Calculated properties

Measurements on unstrained BeSiN2 (Pna21) find a volume of 8.36 Å³/atom (diffraction). With PET-MAD-S 1.6 (machine-learned potential), we obtain for chalcopyrite BeSiN2 (+1% biaxial strain in the (110) plane) a volume per atom of 8.4 A^3/atom.

With HSE06 hybrid DFT, we obtain for Mg2Zr2Hg (I4/mmm) a volume per atom of 21.8 A^3/atom.

With HSE06+D3(BJ), we obtain for stibnite (Sb2S3) (Pnma) a minimum optical phonon frequency ω_min at the Γ point (imaginary modes negative) of 29.10 cm-1.

Calculations on PbHg2MgTe4 (I-4, #82) with DFT (PBEsol) yield a volume per atom of 37.0 A^3/atom.

Calculations on SrTlGaP2 (C2/m) with HSE06 hybrid DFT yield an E_f of -0.59 eV/atom.

Experimentally, CaNiN (P42/mmc) has a = 3.581, c = 7.01 Å. Calculations on CaNiN (P4_2/mmc, #131) with DFT (PBEsol) yield a lattice parameter along the a axis of 3.513 Å, a lattice parameter c of 6.952 Å, a mass per unit volume of 4.366 g/cm^3 and a nearest-neighbor distance averaged over all atoms of 1.995 Å.

With r2SCAN meta-GGA, we obtain for Ba2Sn3O8 (C2/m, #12) a volume per atom of 16.2 A^3/atom.

Calculations on CsIBr2 (R-3m, #166) with SCAN yield a volume per atom of 40.0 A^3/atom.

With DFT-LDA, we obtain for Ba3Sc2ZrO9 (P-3m1, #164) a N(E) within ~0.4 eV of E_F of 0.792 states/eV per atom.

Calculations on TiCoSi (P-62m, #189) with DFT-LDA (remark: doubtful: it includes the strain energy of another functional's geometry) yield an E_f of -0.88 eV/atom.

Calculations on YHfAu4 (P4/mmm, #123) with HSE06 hybrid DFT yield a theoretical band-gap energy of 0.00 eV.

With vdW-DF-C09, we obtain for HfNi2P2 (P-3m1, #164) a volume per atom of 14.0 A^3/atom.

With HSE06 hybrid DFT, we obtain for Mg5Hg3S8 (P3m1, #156) a theoretical band-gap energy of 1.66 eV.

Calculations on ZrTi2Ag3Zn3In3 (Cmm2, #35) with r2SCAN meta-GGA yield a N(E) within ~0.4 eV of E_F of 0.507 states/eV per atom, a G_Hill of 41.20 GPa, a Young's modulus (Voigt–Reuss–Hill average) of 108.8 GPa, a highest Gamma-point phonon wavenumber of the calculated cell of 232.4 cm-1, a mixing energy relative to TiAgZnIn and ZrAgZnIn in the P4mm structure of 3.421 meV/atom and a ν (Hill average) of 0.320.

With HSE06 hybrid DFT, we obtain for Sc2ZrN3 (Immm, #71) a B_0 of 237 GPa.

Calculations on LaPdGaN (P4/nmm, #129) with optB88-vdW yield an E_f of -1.03 eV/atom.